Simulation summary

| Crystal | Space group | System | Method | Remark | Result | expt. |
|---|---|---|---|---|---|---|
| Cs2NaLiTeSe | #24 | - | DD-PBE0+SOC | - | calculated bandgap 3.45 eV | - |
| Cd2Sn2As2BiSb | #5 | under uniaxial strain of -1.2% in the [100] direction | PBE0 | - | volume per atom 31.9 Å3/atom | - |
| NaYAs2O7 | #5 | - | r2SCAN+D3(BJ)-ATM | - | average high-frequency dielectric constant 2.896; n_avg (long-wavelength limit, mean over directions) 1.702 | - |
| Sn3As2Se5S | #1 | - | PET-OMat-S (machine-learned potential) | - | ΔH_f -0.25 eV/atom | - |
| ZrWTi2Si4 | Pm | - | AM05 | - | average DOS within approximately ±0.2 eV of the Fermi level 0.569 states/eV per atom | - |
| Pt7Cu | Fm-3m | - | SG4 | - | calculated bandgap 0.00 eV | - |
| SrCa4Mg | #123 | - | GAM | - | calculated bandgap 0.00 eV | - |
| Hf2TiS3Se2Te | #8 | - | r2SCAN+D3(BJ) | - | volume per atom 23.9 Å3/atom | - |
| In2PAs | P3m1 | - | hybrid DFT (HSE06) | - | calculated minimum vertical band gap 0.603 eV | - |
| FePt2Cd | #123 | - | hybrid DFT (HSE06) | - | magnetic moment per atom 1.03 μB/atom | - |
| manganese aluminum boride MAB phase | #65 | under uniaxial strain of +1% in the [100] direction | DFT (r2SCAN) | - | calculated bandgap 0.00 eV | unstrained Mn2AlB2 (Cmmm): band gap = 0 eV (metallic, no gap) |
| Mg4TaNbN6 | #5 | - | DFT-PBEsol | - | average high-frequency dielectric constant 8.890; n_avg (long-wavelength limit, mean over directions) 2.982 | - |
| CsZn4P3 | #123 | under uniaxial strain of -1.2% in the [001] direction | DFT (r2SCAN) | - | energy relative to the unstrained structure 0.451 meV per atom; σ (uniaxial, tension positive) -0.695 GPa | - |
| Hf3TaNi2 | Fmm2 | - | DFT-PBEsol | without LO-TO splitting | highest phonon wavenumber at q = 0 (without LO–TO splitting) 262 cm⁻¹ | - |
| Cd2Ga2S5 | P-3m1 | on the lattice of Mg2Ga2S5 | BEEF-vdW | - | lowest optical phonon frequency at Γ (imaginary shown as negative) 39.70 cm⁻¹ | - |
| BaGa2Si2 | #164 | - | DFT (r2SCAN) | - | ρ_0λ along c 66.29 10⁻¹⁶ Ω m² | - |
| Zr5VC6 | #164 | - | PET-OMat-S (machine-learned potential) | - | C44 168.9 GPa; VRH Poisson's ratio 0.208; v_L (polycrystal) 8.184 km s⁻¹; shear sound speed (polycrystalline) 4.967 km s⁻¹; Θ_D (elastic) 707.1 K | - |
| SrTe | P63/mmc | +2.4% uniaxial strain along [11-20], other dimensions held | PET-MAD-S 1.6 (machine-learned potential) | - | energy relative to the unstrained structure 3.917 meV per atom; σ (uniaxial, tension positive) 1.355 GPa | - |
| Li2PtIn | #216 | - | DFT (r2SCAN) | - | intrinsic resistivity at 300 K 9.0 uOhm cm | - |
| LiCuGa2O4 | #187 | - | DFT-PBEsol | - | ΔH_f -1.61 eV/atom | - |
| Ga3NP2 | #119 | under uniaxial strain of -3% in the [001] direction | hybrid DFT (HSE06) | - | calculated minimum vertical band gap 1.304 eV | - |
| Ti3Pt5 | P4/mmm | - | BEEF-vdW | - | volume per atom 16.1 Å3/atom | Ti3Pt5 (Ibam): volume = 15.21 Å³/atom (diffraction) |
| ZrMo3Se2Te6 | P3m1 | - | hybrid DFT (HSE06) | - | average DOS within approximately ±0.4 eV of the Fermi level 0.140 states/eV per atom | - |
| NbPd2 | Immm | - | SevenNet-l3i5 (machine-learned potential) | without LO-TO splitting | highest phonon wavenumber at q = 0 (without LO–TO splitting) 198 cm⁻¹ | - |
| zinc germanium phosphide (ZnGeP2) | #115 | - | TASK | - | calculated minimum vertical band gap 1.077 eV | ZnGeP2 (I-42d): smallest direct gap = 2.34 eV (300 K, reflectance spectra) |
| In2HfO5 | #63 | - | hybrid DFT (HSE06) | - | calculated bandgap 4.05 eV | - |
| Al5N2As3 | #44 | constrained to the Ga5N2As3 lattice | DFT-PBEsol | - | average DOS within approximately ±0.2 eV of the Fermi level 0.054 states/eV per atom | - |
| Ca2Cu2Sn | Cmmm | - | HISS | - | calculated bandgap 0.00 eV | - |
| L12 Pt3Al | - | under uniaxial strain of -1.5% in the [111] direction | MACE-MPA-0 (machine-learned potential) | - | lowest optical phonon frequency at Γ (imaginary shown as negative) 91.86 cm⁻¹ | - |
| A15 V3Ir | #223 | uniaxial ε_[001] = +3%, ε_⊥ = 0 | DFT (r2SCAN) | without LO-TO splitting | highest phonon wavenumber at q = 0 (without LO–TO splitting) 333 cm⁻¹ | - |
| Sr2Ca2Mg2AsP3 | #8 | - | hybrid DFT (HSE06) | - | orientationally averaged effective hole mass (harmonic average) 0.411 m_0; maximum zone-centre phonon frequency ω_max of the modelled cell 343.8 cm⁻¹; energy of mixing ΔE_mix (reference states: SrCaMgP2 and SrCaMgAs2, both in space group Cmc21) 2.759 meV per atom | - |
| Sr2Au2PAs | P-6m2 | - | vdW-DF-C09 | - | volume per atom 23.5 Å3/atom | - |